compound, space group, system, experimental value, theory, remark, result
InCu4Sn, "F-43m, No. 216", -, -, PET-MAD-S 1.6 (machine-learned potential), -, frequency of the lowest Γ-point optical mode (negative values denote imaginary frequencies) 47.19 cm⁻¹
Mg3CdO4, P-43m, on the lattice of Mg3ZnO4, -, DFT-HSE06, -, calculated direct band gap 3.845 eV
beta-Si3N4, -, -, "refractive index 2.04 (β, single crystal, at 589 nm, along c, immersion); Si3N4 (γ, spinel, Fd-3m): exciton binding energy 0.65 eV (approximate)", HSE06+BSE, -, binding energy of the lowest Q = 0 exciton 0.484 eV; n_BSE(589 nm) 2.089
K2Ag2SeTe, "P-6m2, No. 187", -, -, PET-OMAD-S (machine-learned potential), -, enthalpy of formation -0.61 eV per atom
Ga4SnAs2Se, "I-42m, No. 121", -, -, DFT-PBEsol, doubtful: the gap is so narrow that the bands may be crossed or inverted, calculated band gap Eg 0.07 eV
Ca4SeTe3, "Cmmm, No. 65", -, -, DFT-r2SCAN, doubtful, me* 0.37 m_e
Al3Ga2NPAs3, "Cm, No. 8", -, -, PBEsol+D3(BJ), doubtful: it includes the strain energy of another functional's geometry, ΔH_mix relative to Ga5NPAs3 (Cm) and Al5NPAs3 (Cm) 44.61 meV per atom
TiZr2S6, "C2/m, No. 12", -, -, HSE06+D3(BJ), -, atomic volume 20.3 Å³/atom
LiInO2, I41/amd, -, -, evGW0@r2SCAN, -, calculated direct band gap 4.310 eV
Ba3Mg2, P-3m1, -, -, DFT (LDA), -, mean density of states in a window of roughly ±0.2 eV centred on EF 1.357 states/eV per atom
Sc2O2S, P-3m1, -, -, AM05, -, directional harmonic mean hole mass ⟨1/mh*⟩⁻¹ 0.686 m_e
MgZnZr2Rh2, "Imma, No. 74", -, -, vdW-DF3-opt1, -, atomic volume 16.8 Å³/atom
Ir3Ni, "P-6m2, No. 187", -, -, DFT-PBEsol, -, atomic volume 13.3 Å³/atom
BeZn3Te2S2, "C2, No. 5", -, -, DFT-PBEsol, -, static dielectric constant 10.3
hcp Co, P63/mmc, -, saturation moment per atom 1.716 μB, PBEsol+SOC, -, net magnetization 1.58 μ_B/atom
Lu2Ti2O7, "C2/m, No. 12", "+3% strain along the [001] axis, no transverse cell relaxation", -, DFT-PBEsol, without LO-TO splitting, highest Γ-point phonon frequency 813 cm⁻¹
ScRuCoP2, "I-4m2, No. 119", -, -, DFT-HSE06, doubtful: it includes the strain energy of another functional's geometry, enthalpy of formation -0.99 eV per atom
Zr5TiSn2, "I4/mmm, No. 139", "+1.5% shear, axes [001] and [110]", -, AM05, -, calculated band gap Eg 0.00 eV
NiZnGa, "Amm2, No. 38", -, -, PET-OMat-S (machine-learned potential), -, atomic volume 15.3 Å³/atom
KBiSe2, R3m, at 3 GPa, "KBiSe2 (alloy, Fm-3m) at ambient pressure: band gap 0.84 eV (diffuse reflectance)", evGW0@PBEsol, -, calculated direct band gap 2.162 eV
chalcopyrite ZnSiP2, -, at 5 GPa, "ZnSiP2 (I-42d) at ambient pressure: electronic permittivity 9.6 (in the basal plane), refractive index 3.31 (at 600 nm, in the basal plane, 300 K)", DFT-PBEsol, doubtful, "relative permittivity εr (electronic contribution, averaged over directions) 10.78; static refractive index n(0) averaged over directions 3.283"
Mo2N, "P-31m, No. 162", -, -, DFT-r2SCAN, without LO-TO splitting, highest Γ-point phonon frequency 608 cm⁻¹
Co6Zn3SnPb2, "Immm, No. 71", -, -, vdW-DF, doubtful: it includes the strain energy of another functional's geometry, ΔH_mix relative to Co2ZnSn (Fm-3m) and Co2ZnPb (Fm-3m) 1.406 meV per atom
Fe6MnPdB4, "Amm2, No. 38", -, -, DFT-HSE06, -, atomic volume 10.0 Å³/atom
ZrNi2Si2, "I4/mmm, No. 139", "biaxial ε∥ = -1.2%, (001) plane", -, r2SCAN+SOC, -, mean density of states in a window of roughly ±0.2 eV centred on EF 0.591 states/eV per atom; strain energy per atom 3.090 meV per atom; mean in-plane normal stress in the tension-positive convention -3.159 GPa
CoPb2, "I4/mcm, No. 140", lattice fixed to that of CoSn2, -, DFT-r2SCAN, -, mean density of states in a window of roughly ±0.2 eV centred on EF 0.540 states/eV per atom
Be2SnSiP4, "I-4, No. 82", "+3% (001) biaxial strain, out-of-plane dimension fixed", -, DFT-r2SCAN, -, static dielectric constant 11.2
Ti2CN4, "P-3m1, No. 164", -, -, GLLB-SC, -, calculated band gap Eg 2.00 eV
SrNi2Si2, "I4/mmm, No. 139", "biaxial ε∥ = -1.2%, (001) plane", -, MACE-MPA-0 (machine-learned potential), -, strain energy per atom 2.057 meV per atom; mean in-plane normal stress in the tension-positive convention -1.632 GPa
hexagonal MoP, -, "biaxial ε∥ = -1.5%, (11-20) plane", unstrained MoP (P-6m2): volume 14.35 Å³/atom (diffraction), HSE03, -, atomic volume 13.9 Å³/atom
SrZn2Ge2, "C2/m, No. 12", -, -, DFT-PBEsol, doubtful, directionally averaged bare plasma frequency 2.135 eV
Rb2PdF2IBr, "Pm, No. 6", -, -, DFT-PBEsol, doubtful, static dielectric constant 7.2